DFT results

Formula & Symmetry & System & Functional & Remark & Result & experiment \\
\hline
AlScIn₂O₆ & #148 & - & SevenNet-l3i5 (machine-learned potential) & - & volume 11.6 Å³ per atom & - \\
SiGe & #166 & - & PBE & without LO-TO splitting & top optical phonon 469 cm⁻¹ & Si0.5Ge0.5 (diamond-type random alloy, Fd-3m): highest zone-centre phonon = 490 cm⁻¹ (film, 300 K, Raman scattering) \\
VTa₂N₃ & #31 & - & PET-OMat-S (machine-learned potential) & - & lowest optical phonon at the zone centre (negative if imaginary) 127.5 cm⁻¹ & - \\
sinoite (Si₂N₂O) & - & - & PET-OMAD-S+D3(BJ) (machine-learned potential) & - & lowest optical phonon at the zone centre (negative if imaginary) 173.9 cm⁻¹ & - \\
Mg5S4Se & R3m & - & PBE & - & hole mass (harmonic mean over directions) 0.728 m_e & - \\
2H-InAs & - & - & PBEsol+D3(BJ) & doubtful & elastic constant C44 20.09 GPa; Poisson's ratio (Hill average) 0.331; Vickers hardness (empirical estimate) 3.557 GPa; longitudinal speed of sound in a polycrystal 4.013 km/s; transverse speed of sound in a polycrystal 2.017 km/s; elastic Debye temperature 223.9 K & InAs (F-43m): Poisson's ratio = 0.3, nanoindentation hardness = 5 GPa, longitudinal speed of sound = 4.35 km/s, transverse speed of sound = 2.35 km/s; InAs (sphalerite, F-43m): Debye temperature = 249 K \\
ZrV3Si4 & Pmm2 & - & PET-OMat-S (machine-learned potential) & doubtful: it relaxed to a cell whose proportions differ from the given one's by over 8% & shear modulus (Hill average) 54.71 GPa; Young's modulus (Hill average) 145.4 GPa & - \\
SnSe & - & free-standing 2D crystal & PET-OMAD-S (machine-learned potential) & - & energy of formation -0.36 eV per atom & - \\
ε-FeSi & P213 & at 4 GPa & MACE-MPA-0 (machine-learned potential) & without LO-TO splitting & top optical phonon 402 cm⁻¹ & FeSi (cubic B20, P213) at ambient pressure: highest zone-centre phonon = 436 cm⁻¹ (Raman scattering) \\
Mo₂Sn₂S₇Se & #156 & +0.5% strain applied along the [112̄0] axis & PBE+D3(BJ) & - & volume 19.8 Å³ per atom & - \\
ZrMo₂Se₆ & - & free-standing 2D crystal, in the Hf₂ZrSe₆ lattice & PBEsol & - & work function 5.58 eV & - \\
VSeTe & - & free-standing 2D crystal, uniaxial strain of +2% parallel to the shortest primitive vector & PBE & doubtful: the gap is so narrow that the bands may be inverted & mean electron mass 0.43 electron masses & - \\